When BiSbTe3 (C2, no. 5) is calculated with GLLB-SC, the electron band mass is 0.52 m_e.
When WMoIr3Al7 (P312) is calculated with MACE-MPA-0 (machine-learned potential), the V/N is 14.7 A^3/atom.
We ran GGA-PBEsol on wurtzite Si0.5Ge0.5 (P6_3mc, no. 186) and found that its Voigt–Reuss–Hill shear modulus is 56.82 GPa, its Hill-averaged Young's modulus is 138.2 GPa, its stiffness matrix element C11 is 166.5 GPa, its stiffness matrix element C12 is 45.40 GPa and its stiffness matrix element C13 is 28.95 GPa.
We ran TPSS on Ba2HfTiO6 (Fm-3m, no. 225) (remark: doubtful: it includes the strain energy of another functional's geometry) and found that its formation energy from the elements is -3.34 eV atom⁻¹.
When Ge2SbAsTe5 (P3m1) (-0.8% uniaxial strain along [1-100]) is calculated with rev-vdW-DF2, the calculated VBM–CBM gap is 0.15 eV.
We ran r²SCAN on PdCoOS (R3m, no. 160) (remark: doubtful: it includes the strain energy of another functional's geometry) and found that its formation energy from the elements is -0.64 eV atom⁻¹.
We ran PET-MAD-S 1.6 (machine-learned potential) on Heusler LiAg2In (Fm-3m) and found that its Voigt–Reuss–Hill shear modulus is 17.34 GPa, its Hill-averaged Young's modulus is 47.67 GPa, its stiffness matrix element C11 is 68.96 GPa, its stiffness matrix element C12 is 60.38 GPa, its stiffness matrix element C44 is 39.57 GPa and its Poisson's ratio νH in the Hill approximation is 0.374.
We ran GGA-PBE on HfCoSi2 (Pmmm, no. 47) and found that its V/N is 14.1 A^3/atom.
When EuGa2S2Se2 (Pm, no. 6) ((001)-plane biaxial strain: -1.5%) is calculated with GGA-PBE, the maximum first-shell bond length around selenium is 2.484 angstrom and the out-of-plane strain ε⊥ for the (001) orientation is 0.774 %.
When LiI (Fm-3m, no. 225) (P = 1 GPa) is calculated with r²SCAN, the V/N is 25.9 A^3/atom. Experiment gives LiI (Fm-3m) at ambient pressure a volume of 27.00 Å³/atom (diffraction).
When SiGe3N4O2 (P1, no. 1) (uniaxial [010] strain of +1.6%, laterally clamped) is calculated with PBE0@PBE, the calculated minimum direct band gap is 5.178 eV.
When NaH2As3O9 (P-1) (+1% biaxial strain in the (001) plane) is calculated with GGA-PBEsol, the V/N is 11.9 A^3/atom. Experimentally, unstrained NaH2As3O9 (P-1) has a volume of 11.56 Å³/atom (diffraction).
When TaAg3 (Pm-3m) is calculated with PET-OMat-S (machine-learned potential), the V/N is 18.2 A^3/atom.
We ran LDA on As4Ga3AlN8 (P3m1, no. 156) (remark: doubtful: it includes the strain energy of another functional's geometry) and found that its formation energy from the elements is -0.16 eV atom⁻¹.
When Fe7Co6Ni (P2/m, no. 10) is calculated with PET-OMat-S (machine-learned potential), the bulk modulus is 172 GPa.
When LuTaO4 (P21) is calculated with GGA-PBEsol, the theoretical density is 10.14 g/cc, the average nearest-neighbour interatomic distance is 2.026 angstrom, the a-axis length is 5.091 angstrom, the length of lattice vector b is 5.147 angstrom, the lattice parameter c is 5.308 angstrom and the β angle of the conventional unit cell is 98.58 degrees. In experiments on LuTaO4 (phase not stated), the density is 9.75 g/cm³.
When zabuyelite (Li2CO3) (C2/c, no. 15) ((001)-plane biaxial strain: +1.6%) is calculated with GGA-PBEsol, the maximum first-shell bond length around oxygen is 1.303 angstrom and the out-of-plane strain ε⊥ for the (001) orientation is -2.716 %.
We ran GGA-PBE on Y6ScInN8 (P2/m) and found that its a-axis length is 5.947 angstrom, its length of lattice vector b is 3.424 angstrom, its lattice parameter c is 11.26 angstrom, its theoretical density is 5.918 g/cc, its average nearest-neighbour interatomic distance is 2.395 angstrom and its β angle of the conventional unit cell is 99.82 degrees.
When Y3AlO6 (Cm) (+2.25% shear strain between [100] and [010]) is calculated with GGA-PBE, the energy difference ΔE with respect to the unstrained lattice is 2.016 meV per atom and the shear stress σs is 2.133 GPa.
When CoFe2Ni (Pmm2) is calculated with r²SCAN, the density of electronic states g(E) within roughly 0.2 eV on either side of the Fermi level is 0.821 states/eV per atom, the spin polarization around the Fermi energy is -67.60 % and the maximum local spin moment is 2.862 μB.
We ran WC on Al3PAs2 (P3m1, no. 156) (remark: without LO-TO splitting) and found that its top zone-centre optical mode is 426 cm⁻¹.
We ran PBE+D4 on Li4CS6O (P31m) and found that its V/N is 15.2 A^3/atom.
We ran r²SCAN+D3(BJ) on Ba5In4S7Te4 (Imm2) and found that its calculated VBM–CBM gap is 1.72 eV. Experiment gives it a band gap of 2.13 eV (optical absorption edge).
We ran MS2 on NbTi2MoS8 (P-6m2, no. 187) (remark: doubtful: it includes the strain energy of another functional's geometry) and found that its formation energy from the elements is -1.09 eV atom⁻¹.